Computed values

Al8Se5S3 in P3m1 by PBE+D3(BJ) -> bulk elastic modulus 32 GPa
Hf2Zr2NbN5 in I4/mmm, +2% biaxial strain in the (110) plane by optB88-vdW -> DOS within ~0.2 eV of EF 0.319 states/eV per atom
MgZnO2 in Pmn21 by rigid-ion Morse (force field) -> atomic volume 11.8 Å³/atom
Sc3Zn in Pm-3m by PET-OMat-S (machine-learned potential) -> G_VRH 30.70 GPa, E_Hill 77.80 GPa, C11 83.67 GPa, C12 41.72 GPa, C44 39.62 GPa, νH 0.267
Hf4Al2CN in #164 by PET-OMat-S (machine-learned potential) -> minimum optical phonon frequency ω_min at the Γ point (imaginary modes negative) 51.38 cm⁻¹
LaRhSi3 in #107 by DFT (r2SCAN) -> atomic volume 18.0 Å³/atom
LiNbO3-type MgSiO3 by DFT-LDA -> calculated VBM–CBM gap 5.05 eV [measured: MgSiO3 (enstatite, Pbca): band gap = 8.8 eV (300 K, normal-incidence specular reflectance)]
CuAg2TeS3Br in Cm by DFT (PBEsol) -> electron effective mass 0.25 m_0
Nb3N5 in #63 by DFT (PBEsol) -> calculated VBM–CBM gap 0.70 eV
ordered Sn0.5Si4.5C in #143 by DFT (PBE) -> calculated direct gap Eg,dir 1.175 eV
tetragonal perovskite NaTaO3 by DFT (PBEsol) -> C44 87.84 GPa, νH 0.185, longitudinal sound velocity vl (polycrystalline) 6.522 km s⁻¹, transverse elastic wave velocity in the polycrystal 4.054 km s⁻¹, Debye temperature from elastic constants 582.1 K
spinel CdIn2O4 by DFT (PBEsol) (remark: doubtful: it includes the strain energy of another functional's geometry) -> enthalpy of formation -1.51 eV/atom
PbMn4SeTe4 in #160 by DFT (PBEsol) -> atomic volume 31.2 Å³/atom
ordered W0.5Mo0.5SSe in #8, +1.6% strain applied along the [010] axis by GFN1-xTB (tight binding) -> calculated direct gap Eg,dir 1.507 eV [measured: W0.5Mo0.5SSe (alloy, P63/mmc): optical gap = 1.74 eV (nanostructure, UV-Vis absorbance)]
As2Te3, nanosheet, under an in-plane biaxial strain of +2.4% by DFT (PBE) -> electron effective mass 0.10 m_0
Cr2Si in P-3m1, -2.4% biaxial strain in the (11-20) plane by DFT (r2SCAN) (remark: doubtful) -> DOS within ~0.2 eV of EF 0.524 states/eV per atom, spin polarization around the Fermi energy -92.54 %, largest local spin magnetic moment μ_spin 2.445 μ_B
Ca2Mg4AsBi3 in Cm, -2.4% uniaxial strain along [001] by SCAN -> electron effective mass 0.07 m_0
Pt2Pd3Ge2Si3 in #156, at 10 GPa by DFT (r2SCAN) -> change in cell volume -6.761 %
ordered YTa0.5Nb0.5O4 in #5, -0.75% strain applied along the [001] axis by MACE-MPA-0 (machine-learned potential) -> atomic volume 12.7 Å³/atom
wurtzite CdSe in #186, +1% strain along [0001], no Poisson relaxation by PET-OMat-S+D3(BJ) (machine-learned potential) -> E(ε) − E(0) 0.719 meV/atom, uniaxial normal stress (compression negative) 0.799 GPa
Li8PbO6 in #148 by SevenNet-0 (machine-learned potential) -> atomic volume 9.6 Å³/atom [measured: volume = 9.24 Å³/atom (diffraction)]
TiMo7 in #12, -1% strain applied along the [001] axis by DFT (r2SCAN) -> DOS within ~0.2 eV of EF 0.473 states/eV per atom, uniaxial normal stress (compression negative) -2.491 GPa
BaSnO2 in #99 by HSEsol -> calculated VBM–CBM gap 1.42 eV
Ge3Si5C4 in Pm, +2.4% biaxial strain in the (100) plane, other dimensions held by DFT-LDA -> DOS within ~0.4 eV of EF 0.169 states/eV per atom
InGa5Te6, sheet by DFT-LDA -> electron affinity (EA) 3.58 eV
ordered CdS0.5Se0.5 in #156 by DFT (PBEsol) -> lattice parameter along the a axis 4.215 Å, c-axis length 20.66 Å, crystallographic density Dx 5.263 g cm⁻³, mean distance to the closest neighbouring atom 2.567 Å, shortest Cd–neighbor distance in the first coordination shell 2.525 Å, maximum first-shell Cd–neighbour separation r_max 2.639 Å
HfCrN2 in #187 by LAK -> DOS within ~0.2 eV of EF 0.259 states/eV per atom, spin polarization around the Fermi energy 62.99 %, largest local spin magnetic moment μ_spin 2.656 μ_B
NaAgCl2 in #123 by HSE06@PBE -> calculated direct gap Eg,dir 4.803 eV
Ge5Si3 in P3m1, -0.8% uniaxial strain along [1-100] by GFN1-xTB (tight binding) -> atomic volume 23.3 Å³/atom
Ba2TiSnO6 in #25, +1% equibiaxial strain in (010), other strain components zero by DFT (PBEsol) -> electron effective mass 0.37 m_0
wurtzite HgS by DFT (PBEsol) -> atomic volume 25.5 Å³/atom [measured: HgS (F-43m): volume = 25.05 Å³/atom (diffraction)]
SnSi5 in #156 by GFN1-xTB (tight binding) (remark: without LO-TO splitting) -> highest-frequency Γ mode without LO–TO splitting 467 cm⁻¹